* P2Se5 in Fdd2, +2.4% biaxial strain in the (100) plane, other dimensions held: GGA-PBEsol electron effective mass m* 0.55 m0
* ZrLa2BaO6 in P2_1/c, #14, -1% [010] uniaxial strain: GGA-PBEsol electron effective mass m* 0.65 m0
* Mo3WS8 in Imm2, +1.5% uniaxial strain along [100], other dimensions held: PBE+D3(BJ) (remark: doubtful) electron effective mass m* 0.62 m0
* Bi3SbTe6 in R3m, -1.6% biaxial strain in the (0001) plane: PBE+D3 (remark: doubtful: the gap is so narrow that the bands may be inverted) electron effective mass m* 0.09 m0
* Ni3MnF8 in P2/m, #10: LDA+U electron effective mass m* 2.21 m0
* vacancy-ordered double perovskite caesium hafnium iodide: GLLB-SC (remark: doubtful) electron effective mass m* 1.18 m0
* Sn3GeS4Se4 in P-3m1, #164: GLLB-SC electron effective mass m* 0.63 m0
* Au2AgLa3O6 in C2/m, #12: revPBE (remark: doubtful) electron effective mass m* 0.78 m0
* WTiO5 in Pmc2_1, #26, +0.75% [001]/[010] shear strain: GGA-PBEsol (remark: doubtful: the cell may not be fully relaxed) electron effective mass m* 0.99 m0
* AlGaInP3 in Imm2, #44: GGA-PBEsol electron effective mass m* 0.12 m0
* GeSb2S2Te2, sheet, +1.6% biaxial strain in its plane: rVV10 electron effective mass m* 0.12 m0
* Ti3Sr2BaO9 in P-3m1, #164: GGA-PBEsol electron effective mass m* 0.55 m0
* Mg3CdZn2Se6 in P3m1: r²SCAN electron effective mass m* 0.16 m0
* otavite (cadmium carbonate), (0001) biaxial strain, ε = +4.5%: RPBE electron effective mass m* 0.53 m0
* AlBiLa2O6 in C2/m, #12: r²SCAN electron effective mass m* 1.10 m0
* 2H-silicon carbide, -1.5% [11-20] uniaxial strain: GFN1-xTB (tight binding) electron effective mass m* 0.55 m0; vs experiment: unstrained SiC (α, P63mc): electron mass = 0.6 m_e (averaged effective mass)
* moganite (silicon dioxide), uniaxial ε_[001] = +2%, ε⊥ = 0: GGA-PBEsol electron effective mass m* 0.51 m0; vs experiment: SiO2 (amorphous): electron mass = 0.5 m_e (film, tunnelling effective mass, thermally grown thin oxide, Fowler-Nordheim tunnelling)
* bismuth telluride chloride (BiTeCl) in P6_3mc, #186, uniaxial ε_[0001] = +1.5%, ε⊥ = 0: r²SCAN+D3(BJ) electron effective mass m* 0.22 m0; vs experiment: BiTeCl (P63mc): electron mass = 0.191 m_e (doped, in the basal plane, Shubnikov-de Haas oscillations)
* Ti2Si3C5 in P3m1, #156, under 8 GPa: r²SCAN electron effective mass m* 0.67 m0
* boron phosphate (BPO4) in I222, #23: DFT-LDA electron effective mass m* 0.65 m0
* Mg2CdHgTe4 in Cm, +2% biaxial strain in the (010) plane, other dimensions held: GLLB-SC electron effective mass m* 0.14 m0
* orthorhombic CsPbBr3 in Pnma, -1% uniaxial strain along [100]: r²SCAN+rVV10 electron effective mass m* 0.70 m0
* La4O4SSe in P2/m, +2.4% biaxial strain in the (001) plane: GGA-PBE electron effective mass m* 1.01 m0
* Mg2RbAsSe in I-4m2, #119, with the lattice vectors of RbCd2AsSe: GGA-PBEsol electron effective mass m* 0.13 m0
* NaCl-type cesium iodide: r²SCAN electron effective mass m* 0.36 m0; vs experiment: CsI (CsCl type, Pm-3m): electron mass = 0.42 m_e (band mass, not polaron mass)
* cubic STO, -2.4% [110] uniaxial strain: GGA-PBE electron effective mass m* 0.57 m0; vs experiment: SrTiO3 (Pm-3m): electron mass = 1.5 mₑ (a cyclotron mass, at a low temperature, by quantum oscillations, on electron-doped single crystals)
* Zn5CdS4Se2 in P3m1, #156, +1.6% [1-100] uniaxial strain: MS2 electron effective mass m* 0.16 m0
* HfZrS4, sheet, +1% biaxial strain in its plane: GGA-PBEsol (remark: doubtful) electron effective mass m* 0.48 m0
* Ga4SnSe7 in Pc, #7, uniaxial ε_[001] = +1%, ε⊥ = 0: r²SCAN electron effective mass m* 0.29 m0
* TiHf2O6 in P-3m1, #164: GGA-PBE electron effective mass m* 1.99 m0
* Ge3Si13 in Cm, #8, (001) biaxial strain, ε = +1.6%: GFN1-xTB (tight binding) electron effective mass m* 0.35 m0
* SrBa2P2O8 in R-3m, #166: GGA-PBEsol electron effective mass m* 0.85 m0